Calculated properties

r²SCAN with independent particles and HSE06's gap, where absorption reaches 1 per μm gives O3SZr2 (No. 129) a threshold energy hν for an absorption coefficient of 1 per micron of 2.83 eV.
DFT (PBEsol) gives Ca3N4Ta2 (No. 164) a bulk modulus B of 126 GPa.
r²SCAN+U gives PbV2O5 (Pmmn) a volume per atom of 13.4 Å³/atom.
DFT (r2SCAN) gives the (112) facet of CaGa2O4 (No. 62) a surface formation energy of 1.22 J m⁻².
DFT (r2SCAN) gives Co4FeSi (No. 156) a magnetic moment per atom of 1.61 μB per atom.
r²SCAN+rVV10 gives Be5STe4 (No. 82) a volume per atom of 20.6 Å³/atom.
the Boltzmann equation for a metal (r²SCAN, scaled by Ziman's formula, with PBEsol's spin-orbit correction) gives TaW2 (No. 139) (spin-orbit: if heavy) a Ziman resistivity ρe-ph at T = 77 K (r²SCAN plus SOC correction, if any) of 0.78 μΩ·cm.
r²SCAN, with independent particles predicts that ScTaRu2 (Fm-3m) has an imaginary part of the film's refractive index at 365 nm of 2.96 and a film refractive index at 365 nm of 3.74.
DFT (r2SCAN) gives C40 MoSi2 a volume per atom of 13.3 Å³/atom. In experiments on MoSi2 (I4/mmm), the volume is 13.42 Å³/atom (diffraction).
DFT (r2SCAN) gives Au8Si3 (No. 72) an E_form of 0.16 eV/atom.
phonons at Γ and the response to a field (r²SCAN) gives Au2GaInTe4 (No. 23) (temperature: 600, bands: hse06, carriers: electrons, doping: 19) a static dielectric constant used in AMSET of 10.6 and an effective phonon energy for polar optical scattering of 19 meV.
r²SCANh gives Zn3Te2S (P21) an E_form of -0.72 eV/atom.